Calculated properties

Crystal  Space group  Case  Functional  Result  measured
VO  P63/mmc  -  r2SCAN+U  net magnetic moment μ 0.00 μ_B/atom  -
Sc3ZnO  Pm-3m  -  r2SCAN, harmonic  r2SCAN frequency of the lowest optical mode at Γ (negative values denote imaginary frequencies) 144 1/cm; frequency of the top phonon branch at Γ at the r2SCAN level, ignoring LO-TO splitting 506 1/cm; minimum r2SCAN phonon frequency at cell-doubling zone-boundary points (negative if imaginary) 32 1/cm; largest imaginary phonon frequency (r2SCAN, given as negative, 0 if none) 0 1/cm; highest frequency in the r²SCAN phonon dispersion 506 1/cm; r2SCAN phonon frequency averaged over all modes 242 1/cm  -
Nd2Mn2O7  P21  -  r2SCAN+U  E_form -2.78 eV per atom  -
pyrite-type MgTe2  -  -  hybrid DFT (HSE06)  cell volume per atom 29.3 Å^3/atom  volume 28.89 Å³/atom (diffraction)
HfTi3  P63/mmc, no. 194  -  DFT (r2SCAN)  bulk modulus K 114 GPa  -
Hf2Au3  I4/mmm, no. 139  (001) surface  r2SCAN+rVV10  surface energy σ 1.82 J/m2  -
L12 LuAl3  Pm-3m, no. 221  -  DFT (r2SCAN)  intermediate principal plasma energy normalized to the largest 1; solar absorptance of a flat surface 40 %; luminous transmittance in daylight (10 nm film) 12 %; −ε′/ε″ (350 nm) 0.63; reflectance at 350 nm 64 %; ΔR between polarizations at 350 nm 0 points  -
MgTa3O8  Immm, no. 71  -  DFT (r2SCAN)  minimum plasma energy over polarizations 0.99 eV; intermediate principal plasma energy normalized to the largest 0.86; solar absorptance of a flat surface 82 %; luminous transmittance in daylight (10 nm film) 95 %; −ε′/ε″ (633 nm) 0.00; reflectance at 633 nm 9 %  -